DFT results

YAlGeO5 (Pbam), In substituting for Ge, 1 in 4
functional: DD-RSH-CAM
computed widest DOS gap near the Fermi level EF: 4.655 eV
computed energy gap between occupied and unoccupied states: 0.000 eV
total spin magnetic moment of the cell: 1 Bohr magnetons
largest single-site spin moment (m_max): 0.307 Bohr magnetons

As₂Ga₆PSb₃ (P3m1), neutral antimony antisite on the arsenic site (Sb_As) (site 1 of 2), supercell of 36 atoms
functional: HISS
computed widest DOS gap near the Fermi level EF: 0.333 eV
computed energy gap between occupied and unoccupied states: 0.333 eV

CoPbO6At (P312), neutral F interstitial, 27-atom cell
functional: TASK
computed widest DOS gap near the Fermi level EF: 0.309 eV
computed energy gap between occupied and unoccupied states: 0.000 eV

hafnium triselenide (HfSe₃) (P2₁/m)
functional: r²SCAN
computed widest DOS gap near the Fermi level EF: 0.523 eV
computed energy gap between occupied and unoccupied states: 0.523 eV
experiment: band gap 1.02 eV

alpha-quartz SiO2 (P3221), Be substituting for Si, 1 in 9
functional: r²SCAN
computed widest DOS gap near the Fermi level EF: 5.242 eV
computed energy gap between occupied and unoccupied states: 0.808 eV
experiment: undoped SiO2 (quartz, P3121): band gap 9.0 eV (approximate)

ordered Ge₀.₁₂₅Si₀.₈₇₅ (I4̄2m), neutral fluorine interstitial defect (Fᵢ), supercell of 32 atoms
functional: r²SCAN
computed widest DOS gap near the Fermi level EF: 0.653 eV
computed energy gap between occupied and unoccupied states: 0.000 eV

CuPN2 (I-42d), In substituting for Cu, 12.5% In
functional: HSE
computed widest DOS gap near the Fermi level EF: 1.673 eV
computed energy gap between occupied and unoccupied states: 0.723 eV

indium(III) antimonide (InSb), gadolinium-on-indium substitution (Gd_In), x_Gd = 12.5%
functional: r²SCAN0
computed widest DOS gap near the Fermi level EF: 1.442 eV
computed energy gap between occupied and unoccupied states: 1.442 eV
total spin magnetic moment of the cell: 7 Bohr magnetons
largest single-site spin moment (m_max): 7.131 Bohr magnetons
experiment: undoped InSb (F-43m): band gap 0.17 eV (298 K, direct)

Mo₃S₃Se₅W (Cm), neutral sulfur antisite on the molybdenum site (S_Mo) (next to 2 S and 4 Se), supercell of 24 atoms
functional: r²SCAN+rVV10
computed widest DOS gap near the Fermi level EF: 0.426 eV
computed energy gap between occupied and unoccupied states: 0.019 eV

MnBi₂S₄ (manganese bismuth sulfide) (I4₁/amd), germanium-on-bismuth substitution (Ge_Bi), on 1 of 8 sublattice sites
functional: DFT-LDA
computed widest DOS gap near the Fermi level EF: 0.727 eV
computed energy gap between occupied and unoccupied states: 0.000 eV

orthorhombic AgCNS, tin-on-sulfur substitution (Sn_S), on 1 of 8 sublattice sites
functional: DFT-LDA
computed widest DOS gap near the Fermi level EF: 0.873 eV
computed energy gap between occupied and unoccupied states: 0.000 eV
experiment: AgCNS (C2/c): band gap 3.4 eV (powder, nanostructure, diffuse reflectance)

SrCaSi (P31m)
functional: B1WC
remark: doubtful
computed widest DOS gap near the Fermi level EF: 0.289 eV
computed energy gap between occupied and unoccupied states: 0.289 eV